{"compound": "In6GaAs6Sb", "space_group": "R3m, rhombohedral", "system": "+3.6% isotropic strain within the (0001) plane", "method": "DFT (r2SCAN)", "a [Å]": 4.478, "c [Å]": 72.88, "calculated density [g/cm3]": 5.233, "mean nearest-neighbour distance [Å]": 2.651, "shortest In nearest-neighbour distance [Å]": 2.640, "maximum first-shell In–neighbour separation r_max [Å]": 2.789}
{"compound": "Y3AlTe6", "space_group": "R-3", "system": "on the lattice of Sc3AlTe6", "method": "hybrid DFT (HSE06)", "computed minimum direct band gap [eV]": 1.577}
{"compound": "InGe", "space_group": "F-43m, cubic", "method": "rSCAN", "D(E) averaged from about 0.2 eV below to about 0.2 eV above E_F [states/eV per atom]": 0.659, "average electron speed at the Fermi level [10⁵ m/s]": 7.160}
{"compound": "NbOBrI2", "space_group": "C2/m, monoclinic", "method": "mBEEF", "remark": "doubtful: it includes the strain energy of another functional's geometry", "formation enthalpy [eV/atom]": -1.35}
{"compound": "GeSnSTe", "space_group": "P4/mmm, tetragonal", "method": "DFT (LDA)", "formation enthalpy [eV/atom]": -0.15}
{"compound": "HgZn3STe3", "space_group": "R3m", "system": "+1.5% biaxial strain in the (0001) plane", "method": "PET-MAD-S 1.6 (machine-learned potential)", "E_strained − E_unstrained [meV/atom]": 3.361, "average in-plane stress (tensile positive) [GPa]": 1.256}
{"compound": "BaSn2", "space_group": "P6/mmm, hexagonal", "method": "hybrid DFT (HSE06)", "D(E) averaged from about 0.2 eV below to about 0.2 eV above E_F [states/eV per atom]": 0.482}
{"compound": "CSi3", "space_group": "P-4m2, tetragonal", "method": "DFT (PBEsol)", "bulk modulus B_0 [GPa]": 128}
{"compound": "BaLaMn2S5", "space_group": "P4/mmm", "method": "HSE12s", "total magnetic moment per atom [Bohr magnetons per atom]": 1.00}
{"compound": "Sr4Pd2Au", "space_group": "R3m, rhombohedral", "system": "R3m-ordered, unlike-pair fraction 75%", "method": "DFT (LDA)", "remark": "doubtful: it includes the strain energy of another functional's geometry", "E_rel (reference: R-3m ordering, 100% unlike pairs) [meV/atom]": -5.602}
{"compound": "MgAg6Al", "space_group": "P4/mmm, tetragonal", "method": "DFT (PBEsol)", "formation enthalpy [eV/atom]": -0.13}
{"compound": "BaCa3Sn2Sb4", "space_group": "C2", "system": "at 2 GPa", "method": "DFT (r2SCAN)", "a [Å]": 8.574, "unit-cell parameter b [Å]": 9.249, "c [Å]": 8.560, "calculated density [g/cm3]": 5.429, "mean nearest-neighbour distance [Å]": 3.142, "shortest Ca nearest-neighbour distance [Å]": 3.246}
{"compound": "ordered Sn1.5Ge3.5C3", "space_group": "R3m, rhombohedral", "method": "MACE-MPA-0 (machine-learned potential)", "remark": "without LO-TO splitting", "ω_max(Γ) [cm^-1]": 758}
{"compound": "CoAsS3", "space_group": "C2/m, monoclinic", "method": "r²SCAN+rVV10", "average As-site bond length (4 nearest neighbors) [Å]": 2.401}
{"compound": "Ga2AlN3", "space_group": "C222, orthorhombic", "method": "PET-OMAD-S (machine-learned potential)", "total-energy difference E − E(ordered C2221) [meV/atom]": 0.463}
{"compound": "Sc2Ti2O7", "space_group": "Fd-3m, cubic", "system": "under an applied pressure of 8 GPa", "method": "hybrid DFT (HSE06)", "a [Å]": 9.674, "calculated density [g/cm3]": 4.367, "mean nearest-neighbour distance [Å]": 1.960, "shortest Sc nearest-neighbour distance [Å]": 2.095, "maximum first-shell Sc–neighbour separation r_max [Å]": 2.321, "relative volume change [%]": -3.450}
{"compound": "GaB4Sb3P2", "space_group": "R3m, rhombohedral", "method": "hybrid DFT (HSE06)", "remark": "doubtful: it includes the strain energy of another functional's geometry", "formation enthalpy [eV/atom]": 0.17}
{"compound": "TaMo2PtSe8", "space_group": "P2/m", "method": "r²SCAN+rVV10", "formation enthalpy [eV/atom]": -0.49}
{"compound": "ordered ZrS1.2Te0.8", "space_group": "P3m1, trigonal", "method": "TASK", "remark": "doubtful: the gap is so narrow that the bands may be crossed or inverted", "computed minimum direct band gap [eV]": 0.291}
{"compound": "RuBi4Br2", "space_group": "I4/m, tetragonal", "system": "+1% isotropic strain within the (110) plane", "method": "vdW-DF-cx", "remark": "doubtful: the cells may differ in a second way, such as a distortion that only some of them made, so their differences needn't come from the stated change", "m_h* (harmonic average over directions) [m_0]": 2.715}
{"compound": "PtBiSe", "space_group": "Pmn21", "system": "+0.75% shear strain between [001] and [100]", "method": "DFT (r2SCAN)", "D(E) averaged from about 0.2 eV below to about 0.2 eV above E_F [states/eV per atom]": 0.526, "E_strained − E_unstrained [meV/atom]": 0.105, "shearing stress [GPa]": 0.194}
{"compound": "Fe3Co", "space_group": "Immm, orthorhombic", "system": "+4.5% isotropic strain within the (010) plane", "method": "BEEF-vdW", "D(E) averaged from about 0.2 eV below to about 0.2 eV above E_F [states/eV per atom]": 0.511, "average electron speed at the Fermi level [10⁵ m/s]": 4.352, "degree of spin polarisation around E_F [%]": -35.61, "maximum local spin moment [μB]": 2.740}
{"compound": "Cd2AsN3", "space_group": "Cmc2_1, orthorhombic", "method": "hybrid DFT (HSE06)", "mean atomic volume [Å³ per atom]": 14.1}
{"compound": "C6H12N2S4", "space_group": "P-1", "system": "at 2 GPa", "method": "r²SCAN+D3(BJ)", "remark": "doubtful", "m_h* (harmonic average over directions) [m_0]": 1.740}
{"compound": "Zr2Fe2RhPdAl2", "space_group": "P-4m2, tetragonal", "system": "in the Ti2Fe2RhPdAl2 lattice", "method": "HSE12s", "computed bandgap energy [eV]": 0.00}
{"compound": "antifluorite Mg2Pb", "method": "PET-OMat-S (machine-learned potential)", "mean atomic volume [Å³ per atom]": 27.5, "observed": "volume 26.62 Å³/atom (diffraction)"}
{"compound": "AuGaSe2", "space_group": "R-3m", "method": "DFT (r2SCAN)", "remark": "doubtful: the gap is so narrow that the bands may be inverted", "m_h* (harmonic average over directions) [m_0]": 0.464}
{"compound": "PbSn5Te6", "space_group": "C2/m, monoclinic", "method": "hybrid DFT (HSE06)", "computed bandgap energy [eV]": 0.41}
{"compound": "C8H10P2", "space_group": "P2_1/c, monoclinic", "system": "under an applied pressure of 4 GPa", "method": "HSE06+BSE", "electron–hole binding energy of the lowest direct excitonic state [eV]": 1.345, "spectral position of the lowest-energy bright exciton [eV]": 3.024, "n(589 nm) with excitonic effects": 2.155}
{"compound": "Mg6Te5Se", "space_group": "C2/m", "system": "+3.6% shear strain between [001] and [010]", "method": "DFT (PBEsol)", "computed bandgap energy [eV]": 0.34}
{"compound": "Ga3Se2S", "space_group": "P3m1, trigonal", "method": "PET-MAD-S 1.6+D3(BJ) (machine-learned potential)", "mean atomic volume [Å³ per atom]": 23.3}
{"compound": "Pt3Al5", "space_group": "C2/m, monoclinic", "method": "DFT (r2SCAN)", "formation enthalpy [eV/atom]": -0.72}